{"formula": "tetragonal WAg2Cu", "sg": "I4/mmm", "xc": "DFT-PBEsol", "atomic volume [A^3/atom]": 15.0}
{"formula": "trigonal W3MoS3Se5", "sg": "P3m1", "case": "under 4.5 GPa pressure", "xc": "GFN1-xTB (tight binding)", "atomic volume [A^3/atom]": 17.1}
{"formula": "monoclinic CaAs2O6", "sg": "C2/m", "xc": "optB86b-vdW", "atomic volume [A^3/atom]": 14.5}
{"formula": "monoclinic BaP3", "sg": "C2/m", "case": "ε_biax = +2% in the (100) plane", "xc": "PET-OMat-S (machine-learned potential)", "atomic volume [A^3/atom]": 26.0}
{"formula": "cubic Sc3GaO", "sg": "Pm-3m", "xc": "BEEF-vdW", "atomic volume [A^3/atom]": 16.7}
{"formula": "orthorhombic CaAuAg", "sg": "Imm2", "xc": "DFT (r2SCAN)", "atomic volume [A^3/atom]": 22.6}
{"formula": "orthorhombic TiRh2", "sg": "Cmmm", "xc": "DFT (r2SCAN)", "atomic volume [A^3/atom]": 14.2}
{"formula": "BaNb2O6", "sg": "C2/m", "expt.": "BaNb2O6 (P21/c): volume = 13.86 Å³/atom (diffraction)", "xc": "DFT (LDA)", "atomic volume [A^3/atom]": 15.3}